First-principles data

r2SCAN+rVV10 run on PbTeO3 (P21/m, #11), under uniaxial strain of -2% in the [010] direction finished: volume = 16.9 Å³ per atom [measured: unstrained PbTeO3 (C2/c): volume = 17.46 Å³/atom (295 K, diffraction)]
PBEsol run on ordered Hf0.5Ti0.5Ge (Pmma, #51), under uniaxial strain of -1.2% in the [001] direction finished: volume = 16.8 Å³ per atom
PBEsol run on C15 NbCr2 (Fd-3m), +3% biaxial strain in the (001) plane finished: volume = 13.8 Å³ per atom [measured: unstrained NbCr2 (Fd-3m): volume = 14.13 Å³/atom (diffraction)]
PBEsol run on Ta4Co7Cu (C2/m, #12) finished: volume = 12.4 Å³ per atom